Simulation summary

* ordered Sc₀.₂₅In₀.₅Ga₀.₂₅N (No. 156), +2.4% biaxial strain in the (0001) plane, other dimensions held: DFT-PBE hole effective mass (harmonic mean over directions) 0.337 m₀, E_strained − E_unstrained 15.21 meV per atom, half-trace of the in-plane stress tensor (compression negative) 6.764 GPa
* α-quartz SiO2 (P3221), at 5 GPa: rev-vdW-DF2 (remark: doubtful: it includes the strain energy of another functional's geometry) enthalpy difference with respect to the P6222 structure -72.38 meV per atom
* PtAg3 (Pm-3m): DFT-PBE lowest optical phonon frequency at Γ (imaginary shown as negative) 109.4 cm⁻¹
* NbPb₂AlO₆ (No. 25): DFT-PBEsol theoretical lowest direct band-gap energy E_dir 1.411 eV
* α-Si₃N₄, +1.5% biaxial strain in the (0001) plane, other dimensions held: HSE06@PBE theoretical lowest direct band-gap energy E_dir 5.930 eV; vs expt.: unstrained Si3N4 (P31c): optical gap = 5.6 eV (powder, diffuse reflectance edge)
* SnSiO4 (Cmmm), +1% uniaxial strain along [100], other dimensions held: DFT (LDA) E_strained − E_unstrained 1.542 meV per atom, uniaxial stress (+ tensile, − compressive) 5.378 GPa
* Ca₃CSe (No. 221): DFT (LDA) (remark: doubtful) shear modulus (VRH average) 43.60 GPa, Hill Young's modulus E_H 102.7 GPa, C11 131.4 GPa, C12 14.01 GPa, C44 35.68 GPa, Poisson's ratio from the Hill-averaged bulk and shear moduli 0.178
* LaMgKH₆ (No. 156): DFT-HSE06 theoretical lowest direct band-gap energy E_dir 3.835 eV